DFT results

crystal  space group  case  method  remark  result  measured
HfSeH2  R-3m, no. 166  freestanding sheet, 1 layer  rVV10  -  hole effective mass mh* harmonically averaged over directions 0.417 m₀  -
VW2GeSi5  I4mm, no. 107  -  r²SCAN+SOC  doubtful: it includes the strain energy of another functional's geometry  formation energy per atom -0.26 eV/atom  -
KFeO2 (potassium iron oxide)  I-42d, no. 122  Fe-site Mn (Mn(Fe)), 1 in 8  DFT (PBEsol)  -  substitution energy -0.47 eV  -
In2GaAlS6  C2/c  (010) surface, 7.8 Å film  r2SCAN meta-GGA  -  calculated minimum direct band gap 1.362 eV  -
B2 TiCo  Pm-3m, no. 221  -  r²SCAN+rVV10  -  electronic DOS in a window of about ±0.4 eV centered on the Fermi energy 0.633 states/eV per atom; spin polarization ratio near the Fermi energy 64.75 %; maximum local spin moment 1.375 Bohr magnetons  -
ZrSSe  P2/m, no. 10  neutral Zr monovacancy (V(Zr)) (next to 2 S and 4 Se), 24-atom cell  HSE06+D3(BJ)  -  calculated largest Eg near the Fermi energy 1.164 eV; calculated HOMO-LUMO gap 1.164 eV  undoped ZrSSe (alloy, P-3m1): band gap 1.32 eV (optical absorption)
Y4SbBi3  P2/c, no. 13  Bi-site Se (Se(Bi)) (site 3 of 3), 1 in 12  MS0  doubtful  electronic DOS in a window of about ±0.4 eV centered on the Fermi energy 0.177 states/eV per atom  -
RuAgCu2  -  (11-20) film, about 8 Å thick, with Mg for the outermost Ag  HSE06 hybrid DFT  -  calculated band-gap energy 0.00 eV  -
VCr8 intermetallic  I4/mmm, no. 139  (100) surface plane, 8.5 Å film  HSE12s  doubtful: it includes the strain energy of another functional's geometry  surface energy per unit area 4.03 J m-2  -
Mg2CdSe3  Cc  -  r2SCAN meta-GGA  -  length of lattice vector a 7.355 Å; lattice parameter b 12.74 Å; unit cell dimension c 7.361 Å; cell angle beta (conventional cell) 109.5 °  -
IrSn2 intermetallic  Fm-3m, no. 225  Ir-site Pt (Pt(Ir)), 1 in 8  SCAN  -  electronic DOS in a window of about ±0.4 eV centered on the Fermi energy 0.389 states/eV per atom  -
MgS2O7  P-1, no. 2  S-site Te (Te(S)) (4-fold site), 1 in 8  DFT (PBEsol)  -  substitution energy 3.49 eV  -
BaMg2S3  Immm  (010) surface, 12.9 Å film  WC  -  ionisation energy 4.45 eV  -
Au2Ag7Ga2  C2/m  (110) surface, 13.9 Å film  PET-OMAD-S (machine-learned potential)  -  surface energy per unit area 0.90 J m-2  -
Cu5Sn  Cmmm  (100) surface, 5.7 Å film  HSE03  -  electron work function 4.54 eV  -
K2SnBr4  C2/m  -  GW (G₀W₀@r²SCAN)  -  calculated band-gap energy 3.96 eV  -